First-principles data

In experiments on TiCo2Ga (Fm-3m), the volume is 12.50 Å³/atom (diffraction). Calculations on full-Heusler TiCo2Ga with PBEsol yield a cell volume per atom of 11.9 A^3/atom.
Calculations on Nb2C (space group P-3m1, No. 164) with SG4 yield an electronic DOS in a window of about ±0.4 eV centered on the Fermi energy of 0.497 states/eV per atom.
With PBEsol, we obtain for ordered NaHgTe0.25Se0.75 (space group Cm, No. 8) a m_h* (harmonic average over directions) of 0.741 m₀, a highest Gamma-point phonon wavenumber of the calculated cell of 223.3 1/cm and an energy relative to the composition-weighted average of NaHgSe and NaHgTe in their C2/m forms of 1.381 meV atom⁻¹.
Calculations on NiCoGe2Si2 (space group R3m, No. 160) with HSE06 yield a cell volume per atom of 13.6 A^3/atom.
Calculations on FeSi (space group Pm-3m) with rSCAN yield a cell volume per atom of 10.3 A^3/atom.
Calculations on Ba3HfZrTiO9 (space group P3m1, No. 156) ((0001) in-plane biaxial strain of +2%) with optB88-vdW yield a cell volume per atom of 14.7 A^3/atom.
With rVV10, we obtain for ordered Ga0.5Al0.5Te0.125Se0.875 (space group P3m1, No. 156) a CBM effective mass of 0.11 m₀.
With r2SCAN, we obtain for TiMo7 (space group Im-3m, No. 229) an EPC constant λ of 0.254 and a conduction-electron mean free path at 300 K of 17.42 nm.
With r2SCAN, we obtain for ZrCuIn5 (space group P4/mmm, No. 123) a cell volume per atom of 21.8 A^3/atom.
Calculations on TiSiSb (space group P4/nmm, No. 129) with PET-MAD-S 1.6 (machine-learned potential) yield a C44 of 99.51 GPa, a Voigt-Reuss-Hill Poisson ratio ν_VRH of 0.185, a polycrystalline P-wave velocity of 5.888 km/s, a transverse sound velocity v_t of the polycrystalline aggregate of 3.660 km/s and a Debye temperature from elastic constants of 459.2 K.
With TM, we obtain for Hf4GaPb (space group I422, No. 97) (constrained to the Hf4AlPb lattice) an electronic DOS in a window of about ±0.2 eV centered on the Fermi energy of 0.605 states/eV per atom.
Calculations on Hf2CuNi3Al2 (space group P-4m2, No. 115) with HISS+SOC yield a computed electronic band gap of 0.00 eV.
Calculations on BaMnNiSbAs (space group C2221, No. 20) with PBEsol+DMFT yield a long-time d-shell moment in the paramagnet (maximum over sites) of 3.130 Bohr magnetons and a largest instantaneous d-shell moment m_inst of 3.369 Bohr magnetons.
Calculations on HfZnAl2 (space group I4/mmm, No. 139) (constrained to the TaZnAl2 lattice) with PBEsol yield an electronic DOS in a window of about ±0.2 eV centered on the Fermi energy of 0.651 states/eV per atom, a mean carrier speed at the Fermi energy of 4.663 10⁵ m/s, an intraband plasma frequency ω_p (isotropic average) of 5.480 eV, a ħω_p,ab of 5.412 eV, a Drude plasma energy ħω_p along the c axis of 5.614 eV and a direction-averaged ρλ of 9.416 10⁻¹⁶ Ω m².
Experimentally, Te (P3121) has a band gap of 0.32 eV (300 K, direct). Calculations on Te (space group P3121, No. 152) with LDA (remark: doubtful: it relaxed to a cell whose proportions differ from the given one's by over 8%) yield a computed electronic band gap of 0.00 eV.
In the lab, Ga2O3 (C2/m) shows a volume of 10.44 Å³/atom (273 K, diffraction). Calculations on Ga2O3 (space group R3m) with r2SCAN yield a cell volume per atom of 10.3 A^3/atom.
Calculations on HfZr2Pd (space group P4/mmm, No. 123) with PBEsol yield an incompressibility of 126 GPa.
Calculations on Na2ThCl6 (space group P-31m, No. 162) with HSE06+D3(BJ) yield a computed electronic band gap of 6.40 eV.
Calculations on CdZn2SSe2 (space group I-4m2, No. 119) (constrained to the MgZn2SSe2 lattice) with DD-r²SCANH yield a computed electronic band gap of 2.52 eV.
With r2SCAN, we obtain for SrMgCu2 (space group R-3m, No. 166) an electronic DOS in a window of about ±0.2 eV centered on the Fermi energy of 0.464 states/eV per atom, a mean carrier speed at the Fermi energy of 7.149 10⁵ m/s, an intraband plasma frequency ω_p (isotropic average) of 5.760 eV, a ħω_p,ab of 6.459 eV, a Drude plasma energy ħω_p along the c axis of 4.014 eV and a direction-averaged ρλ of 12.48 10⁻¹⁶ Ω m².
With r2SCAN, we obtain for marcasite FeTe2 (space group Pnnm) (at 3 GPa) a Debye temperature from elastic constants of 384.5 K.
Calculations on Mg3Zr (space group Cmmm, No. 65) with r²SCAN+rVV10 yield a computed electronic band gap of 0.00 eV.
With MACE-MPA-0+D3(BJ) (machine-learned potential), we obtain for cinnabar-type HgSe ((11-20) in-plane biaxial strain of +3%) a wavenumber of the lowest-lying optical phonon at the Brillouin zone centre (negative if imaginary) of 10.75 1/cm.
With r2SCAN, we obtain for TaCo2B4 (space group Immm, No. 71) a cell volume per atom of 8.3 A^3/atom.
Calculations on RbLi2BiBr3Cl3 (space group P1) with HISS yield a computed electronic band gap of 4.81 eV.
With MACE-MPA-0 (machine-learned potential), we obtain for Na3In2GaO6 (space group P-31m, No. 162) (+1% strain applied along the [0001] axis) a cell volume per atom of 12.6 A^3/atom.
With r2SCAN, we obtain for Pt2Pd3 (space group I4/mmm, No. 139) ((110) in-plane biaxial strain of +1.5%) a cell volume per atom of 15.1 A^3/atom.
Calculations on O (space group Cmcm) (at 1.5 GPa) with rVV10 yield a cell volume per atom of 10.9 A^3/atom.
With HSE06, we obtain for Cd4Se3S (space group Amm2) a computed electronic band gap of 1.71 eV.
Calculations on Zn6S5Se (space group C2/m) with r2SCAN yield a volumetric mass density of 5.249 g/cc, a mean nearest-neighbor separation of 2.500 angstrom, a unit-cell edge length a of 6.254 angstrom, a lattice parameter b of 10.84 angstrom, a c of 6.249 angstrom and a ∠(a, c) of the conventional cell of 109.4 degrees.
Calculations on La2HfZrO7 (space group Cm, No. 8) with PBEsol yield a VRH shear modulus G of 23.75 GPa, a Hill-averaged Young's modulus of 66.15 GPa, a highest Gamma-point phonon wavenumber of the calculated cell of 778.9 1/cm, an energy relative to the composition-weighted average of La2Zr2O7 and La2Hf2O7 in their C2/m forms of -0.015 meV atom⁻¹, a Voigt-Reuss-Hill Poisson ratio ν_VRH of 0.393 and a polycrystalline P-wave velocity of 4.904 km/s.
With r2SCAN, we obtain for Al3InNP2As (space group Pm, No. 6) an average distance between each Al atom and its closest neighbour of 2.110 angstrom and an average distance between each In atom and its closest neighbour of 2.242 angstrom.